Task: estimate the the RPA on formation and cohesion (on r2SCAN's orbitals) result for LiAlB4C4 in P21/c.
Answer: RPA cohesive energy 5.76 eV atom⁻¹ and random-phase-approximation (RPA) formation energy -0.22 eV atom⁻¹

Task: estimate the the RPA on formation and cohesion (on r2SCAN's orbitals) result for ZrPt₄Al in I4/mmm.
Answer: RPA cohesive energy 6.33 eV atom⁻¹

Task: estimate the DFT-r2SCAN result for BeB2O4 in P-1.
Answer: modulus of rigidity 167 GPa and E 414 GPa

Task: estimate the DFT-r2SCAN result for ScAl₃O₆ in R3.
Answer: modulus of rigidity 127 GPa and E 322 GPa

Q: What does r2SCAN+U give for Al₂Mo₄O₉ in P321?
A: The V/N is 10.7 Å³ per atom.

Q: What does DFT-r2SCAN give for Ta₃N₂ in P3̄1m?
A: The mass density is 15.54 g cm⁻³, the atomization energy per atom is 7.78 eV atom⁻¹ and the DOS(EF) is 0.362 per eV per atom.

Q: What does DFT-r2SCAN give for CoPt₄Zn₅ in P4/m?
A: The formation energy from the elements is -0.48 eV atom⁻¹.

Task: estimate the r2SCAN+rVV10 result for GaSe(010) surface in Pbca.
Answer: IP 5.72 eV
In experiments on GaSe (P-6m2), the ionisation energy is 5.4 eV (ultraviolet photoemission in ultrahigh vacuum).